DFT results

At the r2SCAN+rVV10 level, orthorhombic cesium copper cadmium sulfide CsCuCdS₂ (C222₁, orthorhombic) shows a volume of 26.0 Å³ per atom.
At the r2SCAN+rVV10 level, KPdTlP2 (P21/m) shows a volume of 25.0 Å³ per atom.
According to DFT-r2SCAN, trigonal SnSbTe (P3m1, trigonal) has a volume of 30.1 Å³ per atom.
According to r2SCAN+rVV10, alpha-AlNa₃H₆ has a volume of 11.0 Å³ per atom. Measurements on it find a volume of 11.48 Å³/atom (diffraction).
At the r2SCAN+rVV10 level, hexagonal La-Ga compound LaGa₂ (P6/mmm, hexagonal) shows a volume of 23.6 Å³ per atom. In experiments on it, the volume is 23.71 Å³/atom (diffraction).
At the r2SCAN+rVV10 level, vacancy-ordered double perovskite Rb2SnBr6 (Fm-3m) shows a volume of 33.0 Å³ per atom.
According to DFT-HSE06, rhombohedral NaOCN (R3m, rhombohedral) has a volume of 14.5 Å³ per atom. Measurements on it find a volume of 13.93 Å³/atom (diffraction).
At the DFT-r2SCAN level, orthorhombic CsOH (Cmc2₁, orthorhombic) shows a volume of 18.5 Å³ per atom.
At the DFT-r2SCAN level, cubic Pt-Be compound Pt₂Be (Fm3̄m, cubic) shows a volume of 13.6 Å³ per atom.
According to DFT-r2SCAN, tetragonal LiGeBO₄ (I4̄, tetragonal) has a volume of 10.0 Å³ per atom. As measured, LiGeBO4 (I-4) has a volume of 9.99 Å³/atom (diffraction).
At the r2SCAN+rVV10 level, tetragonal Y₃SbTeSe₂ (P4/mmm, tetragonal) shows a volume of 30.1 Å³ per atom.
According to DFT-r2SCAN, orthorhombic Y₃AsS₂ (Immm, orthorhombic) has a volume of 22.3 Å³ per atom.
According to r2SCAN+rVV10, NbSe2IBr (Cm) has a volume of 28.1 Å³ per atom.
At the DFT-r2SCAN level, NaInTi2O6 (Pmc21) shows a volume of 10.7 Å³ per atom.
According to DFT-HSE06, LiHgB3O6 (P-1) has a volume of 13.7 Å³ per atom.
According to DFT-HSE06, tetragonal Zn₂GeS₄ (I4̄, tetragonal) has a volume of 21.0 Å³ per atom.
According to DFT-r2SCAN, tetragonal Ni₂Sc₂B₃C₂ (I4/mmm, tetragonal) has a volume of 10.5 Å³ per atom.
At the DFT-r2SCAN level, cubic Na₃PSe₄ (I4̄3m, cubic) shows a volume of 24.4 Å³ per atom.
According to DFT-PBEsol, cubic Pd-Pt-Cu compound Pd₁₀Pt₁₂Cu₅ (F4̄3m, cubic) has a volume of 14.2 Å³ per atom.
At the DFT-PBEsol level, tetragonal Li-Mo-Os-Al compound Li₂MoOsAl₄ (P4/mmm, tetragonal) shows a volume of 14.0 Å³ per atom.
At the DFT-r2SCAN level, monoclinic lithium terbium tungsten oxide LiTbW₂O₈ (P2, monoclinic) shows a volume of 12.4 Å³ per atom.
At the DFT-r2SCAN level, trigonal Al₃HoSiC₄ (P3m1, trigonal) shows a volume of 11.9 Å³ per atom.
According to DFT-r2SCAN, Li2AlF5 (Immm) has a volume of 10.9 Å³ per atom.
At the DFT-r2SCAN level, hexagonal Pt-In-Bi compound Pt₂InBi (P6̄m2, hexagonal) shows a volume of 21.6 Å³ per atom.